Computed values

ZnBa2N2 [I4/mmm, tetragonal] | HSE06 | calculated band gap E_g 1.24 eV
NbRbCl6 [R-3, rhombohedral], element: Rb | PBEsol, harmonic | wavenumber of the softest Γ-point optical mode from DFT-PBEsol (negative when imaginary) 34 cm-1 | highest Γ-point phonon frequency without LO-TO splitting (PBEsol) 360 cm-1 | PBEsol frequency of the softest cell-doubling mode (negative values denote imaginary modes) 22 cm-1 | PBEsol minimum phonon frequency ω_min (negative if imaginary, otherwise set to 0) 0 cm-1 | highest phonon frequency calculated with PBEsol 378 cm-1 | ⟨ω_ph⟩ from PBEsol 150 cm-1
Mg13Sr3Li4P4 [P4/nmm, tetragonal] | r2SCAN, from the optical spectrum | ω_p,intra 4.19 eV
Au4La [I4/mmm, tetragonal] | r2SCAN+rVV10, harmonic | r2SCAN wavenumber of the lowest Γ-point optical phonon (negative when imaginary) 21 cm-1 | ω_max(Γ) (r2SCAN, no LO-TO splitting) 173 cm-1 | min. cell-doubling phonon freq. (r2SCAN, imaginary as negative) -16 cm-1 | frequency of the leading phonon instability in r²SCAN (negative, 0 if no mode is unstable) -16 cm-1 | highest phonon frequency calculated with r2SCAN 178 cm-1
Ta2K2O5 [P42/mmc, tetragonal] | r²SCAN | crystallographic density D_x 6.81 g/cm³ | signed distance to the hull of all other phases (positive above) 131 meV per atom | cohesive energy 6.12 eV/atom | density of states at the Fermi level 0.25 per eV per atom
Ba3Ga3Si2AsO14 [P321] | r²SCAN | crystallographic density D_x 5.18 g/cm³ | signed distance to the hull of all other phases (positive above) 20 meV per atom | cohesive energy 5.54 eV/atom
SeO2 [P212121, orthorhombic] | the Bethe-Salpeter equation (on r2SCAN's bands) | BSE binding energy of the lowest singlet exciton 1.106 eV | energy offset ΔE of the lowest optically bright exciton from the lowest singlet state 112 meV | splitting between the lowest singlet and the first non-dark singlet 112 meV | total oscillator strength density of the lowest-lying bright exciton 2.48 per nm³ | oscillator strength of the first bright exciton along its strongest polarization direction 7.4 per nm³ | energy of the lowest singlet exciton relative to the lowest triplet 471.9 meV
GaZn2CuTe4 [I-42m, tetragonal] | r²SCAN | crystallographic density D_x 5.76 g/cm³ | signed distance to the hull of all other phases (positive above) 5 meV per atom | cohesive energy 2.80 eV/atom
PbCaI4 [Pmma, orthorhombic] | optB86b-vdW | atomic volume 41.9 Å³/atom
Pd2MgNa [P4/mmm, tetragonal] | PBE | magnetization M 0.00 μB/atom
WAlB [Cmcm] | r²SCAN | crystallographic density D_x 10.64 g/cm³ | signed distance to the hull of all other phases (positive above) -20 meV per atom | cohesive energy 6.24 eV/atom | density of states at the Fermi level 0.19 per eV per atom
AlCoFe3Ti3 [Pmm2, orthorhombic] | r²SCAN | crystallographic density D_x 6.66 g/cm³ | signed distance to the hull of all other phases (positive above) 33 meV per atom | cohesive energy 4.87 eV/atom | density of states at the Fermi level 0.15 per eV per atom
Mg4LiSb3 [R-3m, rhombohedral] | r2SCAN+rVV10 | atomic volume 25.2 Å³/atom
TlB2N2 [Pmc21, orthorhombic] | r2SCAN+rVV10 | atomic volume 14.9 Å³/atom
ZnTl2GeO4 [I-4, tetragonal] | r²SCAN | ΔH_f -1.38 eV/atom
In5As3S3 [Pmm2, orthorhombic] | HSE06 | ΔH_f -0.47 eV/atom
ReAlLi2O6 [R3, rhombohedral] | r²SCAN | magnetization M 0.00 μB/atom
BeMg2P2 [P63/mmc, hexagonal] | r²SCAN | ΔH_f -0.61 eV/atom
HfSb [Cmcm, orthorhombic] | r²SCAN | magnetization M 0.00 μB/atom
Li9Cu5Si5 [R3m] | r²SCAN | crystallographic density D_x 3.74 g/cm³ | signed distance to the hull of all other phases (positive above) -9 meV per atom | cohesive energy 3.28 eV/atom | density of states at the Fermi level 0.22 per eV per atom
NdRu2B2 [Fddd] | PBEsol | mean linear thermal expansion coefficient at 300 K (full QHA, PBEsol) 5.1 ppm/°C | magnitude ratio of negative to positive mode contributions to the CTE at 300 K (PBEsol) 2 % | absolute value of the average CLTE at 300 K, calculated with PBEsol 5.0 ppm/°C
Ac2BaTe2Se [Immm, orthorhombic] | r2SCAN+rVV10 | calculated band gap E_g 0.00 eV
Li2TlBi3F16 [P-4] | G0W0 with spin-orbit coupling | calculated band gap E_g 4.57 eV
AlCdSbTe [P3m1, trigonal] | r²SCAN | clamped-ion permittivity ε_∞ computed with the r2SCAN functional 8.79
In9Th7 [Amm2, orthorhombic] | PBE | calculated band gap E_g 0.00 eV
TlLa3N [Pm-3m, cubic] | r²SCAN | atomic volume 27.1 Å³/atom
Ni2La [I41/amd, tetragonal] | PBE | atomic volume 19.4 Å³/atom [expt.: Ni2La (Fd-3m): volume = 16.29 Å³/atom (diffraction)]
InVSe2 [P-6m2] | r2SCAN+rVV10 | crystallographic density D_x 6.12 g/cm³ | cohesive energy 3.94 eV/atom | density of states at the Fermi level 0.505 per eV per atom
TiRa2O4 [Cmcm, orthorhombic] | HSE06 | calculated band gap E_g 3.84 eV
MoRbOCl5 [Imm2, orthorhombic] | r2SCAN+rVV10 | crystallographic density D_x 2.72 g/cm³ | signed distance to the hull of all other phases (positive above) 44 meV per atom | cohesive energy 3.56 eV/atom
As5Te7I [Cm] | r2SCAN+D4 | magnetization M 0.00 μB/atom
NiLi2H4 [Cmce, orthorhombic] | r²SCAN | magnetization M 0.00 μB/atom